crystal & symmetry & case & theory & remark & computed VBM–CBM gap [eV] & lab value \\
\hline
orthorhombic Co$_5$Ge$_6$RuZr & #35 & - & PBE & - & 0.00 & - \\
HgZnTe2 & P-4m2 & - & PBE+D3 & doubtful: the gap is so narrow that the bands may be crossed or inverted & 0.07 & - \\
S$_2$Se$_2$SnTi & - & freestanding sheet, +1% biaxial strain in its plane & PBE & - & 0.00 & - \\
cubic HInO$_2$ & #205 & started as Pa-3 & HSE06@PBE & - & 3.49 & HInO2 (Pmn21): optical gap = 3.7 eV (at an unstated temperature, by diffuse reflectance, on a powder) \\
monoclinic Cr$_3$O$_{12}$W & #6 & +3% biaxial strain in the (001) plane, other dimensions held & rVV10 & - & 1.07 & - \\
rhombohedral Mo$_4$Nb & #166 & - & PBEsol & - & 0.00 & - \\
trigonal ordered W$_{0.5}$Mo$_{0.5}$Te$_2$ & #164 & - & HSE06@PBE & - & 1.12 & - \\
Fe3AlO6 & R3 & +1.6% uniaxial strain along [0001] & PBE & - & 0.51 & - \\
trigonal Cd$_4$S$_3$Se$_3$Zn$_2$ & #156 & - & PBEsol0 & - & 2.31 & - \\
LiF & F-43m & - & r²SCAN+D3(BJ) & - & 8.62 & LiF (rock-salt, Fm-3m): band gap = 14.0 eV (approximate) \\
hexagonal CRuZr & #189 & - & vdW-DF & - & 0.00 & - \\
spinel In$_2$MnO$_4$ & - & +1.5% biaxial strain in the (001) plane, other dimensions held & HSE06 & - & 2.09 & - \\